DFT results

[PET-OMAD-S (machine-learned potential)] CaNi2Si2 (I4/mmm): elastic modulus C44 = 69.07 GPa, ν (Hill average) = 0.294, v_L (polycrystal) = 6.092 km s⁻¹, transverse acoustic velocity v_T in polycrystalline form = 3.291 km s⁻¹, Debye temperature Θ_D from the average sound velocity = 444.5 K
[GLLB-SC] Ca2ZnN2 (I4/mmm), +1.6% (001) biaxial strain, out-of-plane dimension fixed: directionally averaged hole effective mass (harmonic mean) = 0.780 m_e
[PBE0@PBE] CaSe (Fm-3m), keeping the CaS lattice: computed band gap E_g = 3.35 eV [expt.: unstrained CaSe (Fm-3m): band gap 3.85 eV]
[GGA-PBE] B2AsSb (R3m), at a pressure of 8 GPa: average electron effective mass = 0.29 m_e
[SevenNet-l3i5 (machine-learned potential)] Tc (Fm-3m): bulk modulus = 294 GPa [expt.: Tc (hcp, P63/mmc): bulk modulus 278 GPa (polycrystal, 298 K)]
[DFT-LDA] wurtzite GaN: atomic volume = 11.2 Å^3/atom [expt.: volume 11.52 Å³/atom (diffraction)]
[r²SCAN] Mg3PbSe4 (Pm-3m): mass per unit volume = 5.318 g/cm3, average nearest-neighbor distance ⟨d_NN⟩ = 2.855 Å, cell parameter a = 5.709 Å, average distance from Pb to its 6 nearest neighbors = 2.855 Å, average distance from Mg to its 6 nearest neighbors = 2.855 Å
[PBEsol+D3] chalcopyrite-type LiPN2, at a pressure of 20 GPa: directionally averaged hole effective mass (harmonic mean) = 1.242 m_e